tetragonal Y5InSe4 (space group No. 87) by LDA => density of states within about 0.4 eV of the Fermi energy 0.373 states/eV per atom
cubic Sc2RhZn (space group No. 225), (110) face, d_slab = 9.2 Å by HSE => work function φ 3.62 eV
monoclinic Hg3S2Te (space group No. 9), (010) face, d_slab = 19.4 Å by HSE => calculated minimum direct band gap 0.745 eV
orthorhombic Mg3CdZn2O6 (space group No. 21), neutral magnesium vacancy (V_Mg) (site 1 of 2), 48-atom supercell, referenced to the pure elements by r²SCAN => defect formation enthalpy ΔH_f 8.89 eV
Heusler HfCu2Al (space group Fm-3m), Zn substituting for Cu, 1 in 16 by AM05 => density of states within about 0.4 eV of the Fermi energy 0.312 states/eV per atom
triclinic PdSnS4 (space group No. 2) by DD-r²SCANH => calculated band gap 0.99 eV
orthorhombic ZnSe (space group No. 59) by Stillinger-Weber (force field) => volume per atom 26.9 Å^3/atom; vs experimental value: ZnSe (F-43m): volume = 22.55 Å³/atom (diffraction)
trigonal In2GaNSb2 (space group No. 156), (11-20) face, d_slab = 6.2 Å by r²SCAN+D3(BJ)+SOC (remark: doubtful: it includes the strain energy of another functional's geometry) => surface formation energy 0.45 J/m²